DFT results

Q: What does r2SCAN give for CuIr7 (space group Fm-3m, no. 225)?
A: The average volume per atom is 14.0 Å3/atom.

Task: estimate the rVV10 result for SO2 (space group Aea2) (at 1 GPa).
Answer: average volume per atom 16.0 Å3/atom
In the lab, SO2 (Aea2) at ambient pressure shows a volume of 18.45 Å³/atom (143 K, diffraction).

Q: What does r2SCANh give for AgB2LiS4 (space group I-4, no. 82)?
A: The average volume per atom is 15.4 Å3/atom.

Task: estimate the HSE06 result for SrAlO3 (space group Pm-3m).
Answer: average volume per atom 10.9 Å3/atom

Q: What does LDA give for GaAlB3N5 (space group R3m) (+1.5% biaxial strain in the (0001) plane)?
A: The average volume per atom is 7.9 Å3/atom.

Q: What does PBEsol give for FeSi-type RuSi (space group P213) (+1.5% uniaxial strain along [001])?
A: The average volume per atom is 13.0 Å3/atom.

Q: What does PET-OMAD-S (machine-learned potential) give for AgRu5W2 (space group Amm2, no. 38)?
A: The average volume per atom is 14.1 Å3/atom.

Task: estimate the PET-OMat-S (machine-learned potential) result for anti-ReO3 copper nitride.
Answer: average volume per atom 13.8 Å3/atom
Measurements on it find a volume of 13.87 Å³/atom (diffraction).

Q: What does PET-OMat-S+D3(BJ) (machine-learned potential) give for beta-gallium(II) sulfide (space group P63/mmc, no. 194)?
A: The average volume per atom is 21.3 Å3/atom.
As measured, it has a volume of 21.57 Å³/atom (diffraction).

Q: What does r2SCAN+D3(BJ) give for BrOSr (space group C2/m, no. 12) (at a pressure of 3 GPa)?
A: The average volume per atom is 20.8 Å3/atom.

Q: What does SG4 give for Cu2Sn2Sr (space group C2/m, no. 12)?
A: The average volume per atom is 21.8 Å3/atom.

Task: estimate the PET-OMAD-S (machine-learned potential) result for CdMgSe2TeZn (space group P1, no. 1).
Answer: average volume per atom 27.4 Å3/atom

Task: estimate the SevenNet-l3i5 (machine-learned potential) result for Ti6ReMoNi4 (space group I4/mmm).
Answer: average volume per atom 14.3 Å3/atom

Task: estimate the PET-OMat-S (machine-learned potential) result for NSnYZn2 (space group P4/mmm, no. 123).
Answer: average volume per atom 18.0 Å3/atom

Q: What does BEEF-vdW give for AuInNi (space group F-43m, no. 216)?
A: The average volume per atom is 20.6 Å3/atom.

Task: estimate the HSE06 result for As2AuIn3Te2 (space group P-4m2, no. 115) (at a pressure of 8 GPa).
Answer: average volume per atom 27.5 Å3/atom

Q: What does HSE06 give for GeTe2 (germanium ditelluride) (space group Pbcn, no. 60)?
A: The average volume per atom is 30.7 Å3/atom.

Task: estimate the AM05 result for Zr2PdAu3 (space group P4mm).
Answer: average volume per atom 17.8 Å3/atom

Task: estimate the SevenNet-0 (machine-learned potential) result for AgGe2LaMg (space group F222, no. 22).
Answer: average volume per atom 21.8 Å3/atom

Q: What does LDA give for GaAlP2 (space group P-4m2)?
A: The average volume per atom is 20.0 Å3/atom.

Task: estimate the r2SCAN+SOC result for CdCsI6Y (space group P312, no. 149).
Answer: average volume per atom 50.9 Å3/atom

Task: estimate the PBEsol result for Al2O3 (alumina) (space group C2/m, no. 12).
Answer: average volume per atom 9.1 Å3/atom
Measurements on Al2O3 (R-3c) find a volume of 8.49 Å³/atom (298 K, diffraction).

Q: What does LDA give for HfS6Sn3Te2 (space group P3m1, no. 156)?
A: The average volume per atom is 23.2 Å3/atom.

Task: estimate the LDA result for ordered Sn0.5Si3Ge2.5C (space group R3m, no. 160).
Answer: average volume per atom 18.2 Å3/atom